r²SCAN+D4 gives CsAgO2 (cesium silver oxide) in No. 15 a volume of 24.2 Å³/atom. r²SCAN+SOC predicts that Cs3AuC4N4 in R3c has a volume of 25.3 Å³/atom. DFT (PBEsol) predicts that Hf2N2S in Immm has a volume of 16.4 Å³/atom. r2SCAN meta-GGA predicts that Ba2Tl2O5 (barium thallium oxide) in No. 46 has a volume of 18.2 Å³/atom. In experiments on Ba2Tl2O5 (Pnma), the volume is 18.17 Å³/atom (diffraction). DFT (PBEsol) predicts that the Fe-Co compound FeCo5 in No. 189 has a volume of 10.5 Å³/atom. rVV10 gives 1T-PdSe2 in No. 164 a volume of 21.0 Å³/atom. In experiments on PdSe2 (Pbca), the volume is 21.20 Å³/atom (diffraction). HISS gives A15 Ti3Hg in Pm-3n a volume of 17.1 Å³/atom. As measured, it has a volume of 17.44 Å³/atom (diffraction). DFT-LDA predicts that C54 TiGe2 in No. 70 (-0.5% equibiaxial strain in (001)) has a volume of 15.0 Å³/atom. As measured, unstrained TiGe2 (Fddd) has a volume of 15.97 Å³/atom (diffraction). rev-vdW-DF2 predicts that Sr2CdI6 (strontium cadmium iodide) in No. 162 (under 1.5 GPa pressure) has a volume of 39.5 Å³/atom. MACE-MPA-0 (machine-learned potential) gives MoMnIrSi in Imm2 a volume of 13.4 Å³/atom. MACE-MPA-0 (machine-learned potential) predicts that the Ti-Ni-Au compound Ti2NiAu in No. 99 (+1.2% equibiaxial strain in (100)) has a volume of 15.4 Å³/atom. r²SCAN+D3(BJ) gives Cu2SiO3 in No. 36 (+1.6% equibiaxial strain in (100)) a volume of 12.5 Å³/atom. revTPSS gives the Ca-Ti-Nb-Ir compound CaTiNbIr2 in No. 119 a volume of 19.8 Å³/atom. GFN1-xTB (tight binding) gives rocksalt TiN in No. 225 (+1.5% equibiaxial strain in (001)) a volume of 9.3 Å³/atom. As measured, unstrained TiN (Fm-3m) has a volume of 9.51 Å³/atom (diffraction). DFT (PBEsol) predicts that InS (indium sulfide) in No. 58 (remark: doubtful: it relaxed to a cell whose proportions differ from the given one's by over 8%) has a volume of 23.1 Å³/atom. When it is measured, the volume is 23.29 Å³/atom (diffraction). DFT (PBEsol) predicts that GeSi5 in No. 156 (under 1.5 GPa pressure) has a volume of 20.1 Å³/atom. PET-OMat-S (machine-learned potential) gives Fe3PdN in Pm-3m a volume of 11.6 Å³/atom. MS-B86bl predicts that L12 Co3Pt has a volume of 12.2 Å³/atom. r2SCAN meta-GGA predicts that CuCd2 in Fm-3m has a volume of 20.0 Å³/atom. r2SCAN meta-GGA predicts that the Pd-Sn compound PdSn in No. 194 has a volume of 20.1 Å³/atom. In experiments on PdSn (Pnma), the volume is 18.74 Å³/atom (diffraction). r²SCAN+rVV10 predicts that InMoO4F in No. 12 ([001] axis strained uniaxially by +1.5%) (remark: doubtful: it relaxed to a cell whose proportions differ from the given one's by over 8%) has a volume of 16.1 Å³/atom. rVV10 gives As4S5 in P21 a volume of 26.0 Å³/atom. In experiments on As4S5 (P21/m), the volume is 25.17 Å³/atom (diffraction). SCAN gives SbRh3 in Pm-3m (+2.4% biaxial strain in the (001) plane) a volume of 15.3 Å³/atom. SCAN+rVV10 predicts that CsZnSbCl6 in No. 149 has a volume of 32.5 Å³/atom.